Simulation summary

Sc2OsPd (space group P4/mmm)
functional: HSEsol
bulk modulus: 152 GPa

Ba4Pd (space group Pm-3m), at the lattice parameters of Ba4Ni
functional: r2SCAN meta-GGA
bulk modulus: 17 GPa

Nb5TaC3N3 (space group P3m1)
functional: PET-OMat-S (machine-learned potential)
bulk modulus: 290 GPa

HfZr2N (space group Immm)
functional: DFT (PBEsol)
bulk modulus: 147 GPa

Fe4PtPdNi2 (space group Cmmm)
functional: DFT-LDA
bulk modulus: 236 GPa

Sc5BiSe4 (space group Immm)
functional: PET-OMat-S (machine-learned potential)
bulk modulus: 73 GPa

TiSi2 (space group P6422)
functional: r2SCAN meta-GGA
bulk modulus: 151 GPa
measured: TiSi2 (Fddd): bulk modulus 148.9 GPa (single crystal, Hill average of Nakamura's measured elastic constants)

NiPt5Cu4 (space group P4/mmm)
functional: r2SCAN meta-GGA
bulk modulus: 218 GPa

SrAuBi (space group P-6m2)
functional: DFT (PBEsol)
bulk modulus: 47 GPa

W2RuAg (space group P4/mmm)
functional: r2SCAN meta-GGA
bulk modulus: 275 GPa

NiIn4 (space group Im-3m)
functional: r2SCAN meta-GGA
bulk modulus: 68 GPa

SrAg4Ge3 (space group P4/mmm)
functional: r2SCAN meta-GGA
bulk modulus: 73 GPa

P (space group P2/m)
functional: rVV10
bulk modulus: 33 GPa
measured: P (black, Cmce): bulk modulus 30.4 GPa (298 K, isothermal)

Nb3Ru5Cu4 (space group Pmmm)
functional: MACE-MPA-0 (machine-learned potential)
bulk modulus: 236 GPa

In8N3As4Bi (space group P3m1)
functional: PET-OMAD-S (machine-learned potential)
bulk modulus: 61 GPa

La6GdSe8 (space group Fm-3m)
functional: HSE06 hybrid DFT
bulk modulus: 63 GPa